DFT results

Compound	Space group	Case	Functional	Remark	Result	observed
VMoSr₄O₈	#65	-	r2SCAN+D3(BJ)-ATM	-	DOS near E_F (about ±0.4 eV) 0.223 states/eV per atom; spin polarisation near the Fermi level 82.81 %; largest single-site spin moment (m_max) 1.230 Bohr magnetons	-
GaCaSrSi	#38	-	DFT (r2SCAN)	-	unit-cell parameter a 4.155 Å; lattice parameter b 4.572 Å; unit cell dimension c 11.50 Å	-
Zn3V2O8	Cmce	Ir substituting for Zn (site 2 of 2), 1 in 6	DFT (PBEsol)	-	calculated largest gap near E_F 1.186 eV; calculated HOMO-LUMO gap 0.000 eV	undoped Zn3V2O8 (Cmce): band gap 2.96 eV (powder, UV-vis absorption edge with integrating sphere)
AlOsMoLi	#216	In_Al center, 1 out of 8	DFT (PBEsol)	-	DOS near E_F (about ±0.4 eV) 0.233 states/eV per atom	-
Cu3AgSi2Se6	P1	-	PET-OMat-S (machine-learned potential)	-	V/N 22.3 Å³/atom	-
AgHg2AlS4	I-42m	(100) surface, 5.8 Å film	DFT (PBEsol)	-	ionization potential (IP) 6.31 eV	-
Ir₄RuY₅	#123	(110)-oriented surface, 9.6 Å thick	PET-MAD-S 1.6 (machine-learned potential)	-	γ_surf 1.64 J m⁻²	-
GaCuV₂	#11	(010)-oriented surface, 4.7 Å thick	r2SCAN+rVV10	-	work function Φ 4.08 eV	-
Ta2CrS6	C2/m	sheet, 1 layer	rVV10	-	DOS near E_F (about ±0.2 eV) 0.323 states/eV per atom; spin polarisation near the Fermi level -51.80 %; largest single-site spin moment (m_max) 2.373 Bohr magnetons	-
MnFeB3	Cmcm	-	DFT (r2SCAN)	-	E_f -0.27 eV atom⁻¹	-
Bi₃Ti₄Sb	#146	-	PET-MAD-S 1.6 (machine-learned potential)	-	shear modulus (VRH average) 39.94 GPa; isotropic Young's modulus in the Voigt–Reuss–Hill (VRH) scheme 104.2 GPa; max. Γ phonon freq. (computed cell) 219.3 cm^-1; excess enthalpy over a mechanical mixture of P213 TiBi and P213 TiSb 7.737 meV per atom; Poisson's ratio (Voigt–Reuss–Hill average) 0.304; longitudinal sound speed in the polycrystalline material 3.936 km/s	-
Tl₄SiS₄	#9	Cd_Tl center (site 1 of 4), 6.25% Cd-doped	DFT (LDA)	-	total spin magnetic moment of the cell 0.927 Bohr magnetons; largest single-site spin moment (m_max) 0.334 Bohr magnetons	-
Pb3Zr2TiO9	P3m1	neutral Ti-on-Pb antisite (site 2 of 3), 30-atom cell, from the pure elements	hybrid DFT (HSE06)	doubtful: it includes the strain energy of another functional's geometry	formation energy -0.87 eV	-
ordered Zr₀.₇₅Ti₀.₂₅Rh	#123	(110)-oriented surface, 6.6 Å thick	DFT (r2SCAN)	-	average distance from each atom to its closest neighbor 2.699 Å; film thickness measured between the outermost atomic centers 4.774 Å; minimum atomic pair distance r_min 2.541 Å	-
K2CdGeO4	I-4	-	r2SCAN+D3(BJ)-ATM	-	V/N 16.3 Å³/atom	-
SrO (strontium oxide)	#136	-	hybrid DFT (HSE06)	doubtful: two programs disagree under PBEsol	V/N 22.7 Å³/atom	SrO (Fm-3m): volume 14.99 Å³/atom (diffraction)
Zr₂N₂O	#139	(100)-oriented surface, 10.0 Å thick	DFT (r2SCAN)	-	ionization potential (IP) 4.80 eV	-
Ga₂Fe₃	#166	(112̄0)-oriented surface, 8.1 Å thick	hybrid DFT (HSE06)	doubtful: the cells may be in different spin or electronic states, so their differences needn't come from the stated change	work function Φ 4.64 eV	-
Sr3AsClBr2	P4/mmm	neutral Cl interstitial, 28-atom cell, from the pure elements	DFT (r2SCAN)	-	formation energy -1.36 eV	-
Ni₈Sb	#139	(100)-oriented surface, 11.3 Å thick	HSE12s	-	magnetic moment per atom 0.77 Bohr magnetons per atom	-
Al₃Zn₂	#164	(112̄0)-oriented surface, 9.8 Å thick	DFT (r2SCAN)	-	work function Φ 4.24 eV	-
BiIrSc₂O₈	#65	neutral Fᵢ center, supercell size: 24 atoms	DFT (r2SCAN)	not the ground state	greatest distance moved by any host atom 1.008 Å	-
InSiTe₃	#162	Ru_In center, 1 out of 6	r2SCAN+rVV10	doubtful	total spin magnetic moment of the cell 0.500 Bohr magnetons; largest single-site spin moment (m_max) 0.233 Bohr magnetons	-
GaIn₅N₃PAs₂	#8	-	DFT (r2SCAN)	-	DOS near E_F (about ±0.4 eV) 0.102 states/eV per atom; excess enthalpy over a mechanical mixture of P31m In₆N₃PAs₂ and P31m Ga₆N₃PAs₂ -44.25 meV per atom	-